Simulation summary

With PBE+D3(BJ), we obtain for a nanosheet of NbWMo2S8 [#8] (2 layers thick) an energy of cleavage of 0.62 J m⁻².
Calculations on a sheet of Sc2Se2Te [R-3m] (2 layers) with r²SCAN yield a conduction band minimum below the vacuum level of 4.65 eV.
Calculations on the point defect N_i[0] in YScInN3 [#156] (24-site supercell, all Δμ = 0 relative to the elemental phases) with GGA-PBEsol yield a formation energy E_f of 2.65 eV.
With GGA-PBE, we obtain for the point defect V_Pt[0] in K2PtBr4 [#123] (+2.4% biaxial epitaxial strain on (001) (ordered-phase indexing), 28-atom simulation cell, elemental phases as reference) a formation energy E_f of 2.02 eV.
Calculations on a neutral Sr vacancy in Sr2ZnMoO6 [I4/m] (30-atom cell) with r²SCAN+D3(BJ)-ATM yield a net spin magnetisation per cell of 2 μ_B and a highest spin magnetic moment among all atomic sites of 0.378 μ_B.
Calculations on the point defect Li_i[0] in InGa3Al2N6 [#156] (36-site supercell, all Δμ = 0 relative to the elemental phases) with TPSS (remark: doubtful: it includes the strain energy of another functional's geometry) yield a formation energy E_f of 1.53 eV.
With rev-vdW-DF2, we obtain for the (010) surface of orthorhombic MgSiN2 [Pna21] (9.7 Å film) an ionization energy of 5.74 eV.
With r²SCAN+D3(BJ), we obtain for a nanosheet of MnBi2Te4 [#166] (2 layers thick) an ionization energy of 4.96 eV.
Calculations on a nanosheet of rhombohedral BN (5 layers thick) with rev-vdW-DF2 yield an energy of cleavage of 0.39 J m⁻².
Calculations on the (001) facet of tetragonal WSi2 (11.8 Å thick) with GGA-PBEsol (remark: doubtful: it includes the strain energy of another functional's geometry) yield a surface formation energy of 2.81 J m⁻².
With PW91, we obtain for InGa2P2As [Imm2] an electron effective mass of 0.04 m₀.
With r²SCAN, we obtain for the (001) facet of alpha-CsReO4 (14.7 Å thick) a surface formation energy of 0.15 J m⁻².
Calculations on the (100) surface of PbGeSSe [Pmn21] (4.0 Å film) with GGA-PBEsol yield a calculated direct gap E_g,dir of 1.363 eV.
With GGA-PBE, we obtain for LaSnPb2 [#123] a bulk resistivity × MFP, basal plane of 10.88 10⁻¹⁶ Ω m², a product of resistivity and electron mean free path along the c direction of 10.79 10⁻¹⁶ Ω m², a ΔH_mix relative to LaSn3 (Pm-3m) and LaPb3 (Pm-3m) of 6.601 meV per atom, an arithmetic mean of the Voigt and Reuss shear moduli of 21.59 GPa, a polycrystalline Young's modulus (Hill) of 56.54 GPa and a VRH Poisson's ratio of 0.309.
Experimentally, the (110) surface of GaP (F-43m) has an ionisation energy of 5.95 eV ((110) face). With GGA-PBEsol, we obtain for the (110) facet of GaP (13.5 Å thick) an ionization energy of 5.31 eV.
With GGA-PBEsol, we obtain for the point defect W_Ag[0] (site 1 of 2) in Ag2GeWSe6 [#146] (cell size N_atoms = 30) a mean radial shift ⟨Δr⟩ of the defect's first neighbours (negative if inward) of -0.216 Å and a greatest distance moved by any host atom of 0.322 Å.
With GGA-PBE, we obtain for the (010) facet of ordered MgS0.5Te0.5 [#8] (10.8 Å thick) a surface formation energy of 0.32 J m⁻².
Calculations on the (11-20) surface of In2GaAs3 [P3m1] (4.2 Å film) with r²SCAN yield a conduction band minimum below the vacuum level of 3.54 eV.
Calculations on PtIrPd2Ge2Si2 [#6] with MACE-MPA-0 (machine-learned potential) yield a bulk modulus K of 151 GPa.
Calculations on the point defect V_S[0] (3-fold site) in a sheet of ordered Sb2S1.5Te1.5 (cell size N_atoms = 20) with GGA-PBE yield a vertical distance between the top and bottom atoms of 7.150 Å, a mean radial shift ⟨Δr⟩ of the defect's first neighbours (negative if inward) of -0.055 Å and a greatest distance moved by any host atom of 0.250 Å.
With LDA, we obtain for the (10-10) facet of MnZnTe2 [#164] (7.1 Å thick) a near-Fermi-level density of states (DOS, window half-width ≈ 0.2 eV) of 0.499 states/eV per atom, a spin polarisation near the Fermi level of -13.61 % and a highest spin magnetic moment among all atomic sites of 4.294 μ_B.
With r²SCAN+D3(BJ), we obtain for the point defect As_S (next to 1 Mo and 2 Ta) in TaMoS4 [#59] (1 out of 16) a ΔE_sub of 2.51 eV.
Calculations on MgTaVO6 [#38] with GGA-PBEsol yield a volume of 15.7 Å³ per atom.
Calculations on the (10-10) surface of hexagonal Pd2Ge [P-62m] (11.5 Å film) with rev-vdW-DF2 yield a workfunction of 4.91 eV.
Calculations on Bi substituting for Sn in Mg2SnSe3 [Immm] (1 in 5) with GGA-PBEsol yield a ΔE_sub of 1.20 eV.
Calculations on V2SnMoO8 [Immm] with GGA-PBEsol yield a density ρ of 5.722 g/cm3, a mean nearest-neighbour (NN) spacing of 1.951 Å, a cell length a of 6.089 Å, a b lattice parameter of 6.500 Å, a lattice constant c of 6.519 Å and an average distance from V to its 6 nearest neighbors of 1.952 Å.
Calculations on the (110) surface of AlN [F-43m] (10.8 Å film) with revPBE+D3(BJ) (remark: doubtful: it includes the strain energy of another functional's geometry) yield a surface formation energy of 2.93 J m⁻².
With r²SCAN, we obtain for the (11-20) facet of TaVC [#156] (4.5 Å thick) a near-Fermi-level density of states (DOS, window half-width ≈ 0.2 eV) of 0.837 states/eV per atom.
In experiments on bulk SnO2 (rutile, P42/mnm), the band gap is 3.7 eV (0 K). With HSE06@PBE, we obtain for the (0001) surface of SnO2 [P3121] (6.3 Å film) a calculated direct gap E_g,dir of 2.992 eV.
With GGA-PBEsol, we obtain for the (11-20) surface of Na2PdC2 [P-3m1] (8.9 Å film) an ionization energy of 3.73 eV.
With PBE+D3(BJ), we obtain for a nanosheet of CeLaTe6 [#38] (2 layers thick) a net spin moment of 0.06 Bohr magnetons per atom.
With GGA-PBE, we obtain for a (110) film of MgO (about 7 Å thick, with Ni for the outermost Mg) a near-Fermi-level density of states (DOS, window half-width ≈ 0.2 eV) of 0.355 states/eV per atom, a spin polarisation near the Fermi level of -96.59 % and a highest spin magnetic moment among all atomic sites of 1.496 μ_B.